{"compound": "GaCr3N", "space_group": "P-4m2", "system": "wavelength: 633, thickness: 10", "method": "r²SCAN", "plasma energy (minimum over polarisation directions) [eV]": 1.57, "second-largest principal plasma energy ħω_p as a fraction of the largest": 1, "reflectance (633 nm) [%]": 46, "LSPR quality factor −ε′/ε″ (λ = 633 nm)": 0.00, "L* colour parameter": 73, "CIELAB red–green component": 3}
{"compound": "AlZrAu2(331) slab", "space_group": "Fm-3m", "method": "r²SCAN", "surface formation energy [J/m^2]": 1.3}
{"compound": "NaPtPb2", "space_group": "Cmcm", "method": "r2SCAN-L", "formation energy per atom [eV atom⁻¹]": -0.3}
{"compound": "RbMgCl3 (rubidium magnesium trichloride)", "space_group": "P63/mmc", "method": "r2SCAN+U", "V/N [Å3/atom]": 27}
{"compound": "Ag3Pt", "space_group": "Pm-3m", "method": "derived from VASP (r2SCAN) and from the RPA on the volume (on r2SCAN's orbitals)", "decrease in size with the random phase approximation [%]": 1.4}
{"compound": "Co2ScSi2", "space_group": "I4/mmm", "method": "the RPA on formation and cohesion (on r2SCAN's orbitals)", "remark": "from ferromagnetic hcp Co", "RPA-calculated E_form [eV atom⁻¹]": -0.69}
{"compound": "ordered Cd0.8Zn0.2O", "space_group": "Cmc21", "method": "HSE06", "calculated lowest direct bandgap [eV]": 1.29, "ρ [g/cm³]": 6.47, "energy relative to competing phases [meV/atom]": 18, "observed": "Cd0.8Zn0.2O (alloy, Fm-3m): optical gap 2.52 eV (film, Optical gap)"}
{"compound": "Sc4H7", "space_group": "P-43m", "method": "r²SCAN", "calculated bandgap energy [eV]": 0.0}
{"compound": "GaNbCo2(111) slab", "space_group": "Fm-3m", "method": "r²SCAN", "work function [eV]": 4.8}
{"compound": "Ca2Cs2TeO6", "space_group": "C2/m", "method": "r²SCAN", "V/N [Å3/atom]": 19}
{"compound": "BaSi2O2N2", "space_group": "Pbcn", "method": "r²SCAN", "total magnetic moment per atom [μ_B/atom]": 0.0}
{"compound": "Sc2Cu2Sr3O5S2", "space_group": "I4/mmm", "method": "r2SCANh", "total magnetic moment per atom [μ_B/atom]": 0.0}
{"compound": "cubic Ti2CuS4", "method": "r²SCAN", "mean discharge potential against lithium with a lower cut-off of 0.05 V [V]": 1.12, "lithium storage capacity with a lower cutoff voltage of 0.05 V [mAh/g]": 746, "relative volume change upon reaction with lithium down to 0.05 V [%]": 84}
{"compound": "NiDy2BaO5", "space_group": "Immm", "method": "HSE06", "V/N [Å3/atom]": 14, "observed": "volume 13.75 Å³/atom (diffraction)"}
{"compound": "AgK5I4", "space_group": "I4/m", "method": "r²SCAN", "rigidity modulus [GPa]": 6, "Young's modulus (Y) [GPa]": 16}
{"compound": "C9H11O2N3S", "space_group": "Cc", "method": "HSE06", "calculated lowest direct bandgap [eV]": 3.36}
{"compound": "CaCoGe2O6", "space_group": "C2/c", "method": "PBEsol+DMFT at 600 K", "minimum of the magnetic-ion character at the VBM and at the CBM (DMFT, 0 if gapless or if the gap is set by a wide band) [%]": 9}
{"compound": "CuSr2Si", "space_group": "R3m", "method": "r²SCAN", "energy released on N2 uptake [eV per molecule]": 4.32, "first-step N2 uptake by mass [%]": 3.5}
{"compound": "Mn2VB4", "space_group": "Immm", "method": "PBEsol+DMFT at 600 K with a fixed double counting, paramagnetic", "band gap of the paramagnetic state from DMFT [eV]": 0.0, "max. local √⟨m_z²⟩ (DMFT) [μB]": 2.37, "maximum single-axis long-lived local moment of the paramagnetic phase from DMFT [μB]": 1.50}
{"compound": "Rh2Ti2La", "space_group": "I4/mmm", "method": "r²SCAN", "rigidity modulus [GPa]": 26, "Young's modulus (Y) [GPa]": 74}
{"compound": "Ga3IrEu2", "space_group": "Cm", "method": "r²SCAN", "ρ [g/cm³]": 9.07, "energy relative to competing phases [meV/atom]": 54, "cohesive energy of the solid [eV atom⁻¹]": 3.97, "total DOS at the Fermi energy [per eV per atom]": 0.86}
{"compound": "TiGeSi", "space_group": "C2/c", "method": "r²SCAN", "formation energy per atom [eV atom⁻¹]": -0.4}
{"compound": "cryolite-type sodium hexafluoroindate", "method": "r²SCAN", "total magnetic moment per atom [μ_B/atom]": 0.0}
{"compound": "RhLaTe", "space_group": "F-43m", "method": "r²SCAN", "relative energy of the ZrBeSi-type structure [meV/atom]": -5}
{"compound": "Zn2SrN2", "space_group": "P-3m1", "method": "r2SCANh", "V/N [Å3/atom]": 13}
{"compound": "KSi2N3", "space_group": "Cmc21", "method": "r²SCAN", "bulk elastic modulus [GPa]": 200}
{"compound": "Sc4P3Te", "space_group": "P63/mmc", "method": "r²SCAN", "total magnetic moment per atom [μ_B/atom]": 0.0}
{"compound": "BeNa3H5", "space_group": "I4/mcm", "method": "r²SCAN", "formation energy per atom [eV atom⁻¹]": -0.3}
{"compound": "alpha-tristrontium phosphate", "method": "r²SCAN", "ρ [g/cm³]": 4.52, "energy relative to competing phases [meV/atom]": -48, "cohesive energy of the solid [eV atom⁻¹]": 5.84, "observed": "density 4.53 g/cm³ (trigonal)"}
{"compound": "hexagonal InGaO3", "space_group": "P63/mmc", "method": "r2SCAN+rVV10", "formation energy per atom [eV atom⁻¹]": -2.0}
{"compound": "PbRb2S2", "space_group": "P21/c", "method": "r²SCAN", "high-frequency dielectric constant ε_∞ (r2SCAN)": 3.90}
{"compound": "Cr2Bi6O15(110) slab", "space_group": "Ccc2", "system": "NM calculation", "method": "r²SCAN", "surface formation energy [J/m^2]": 0.4}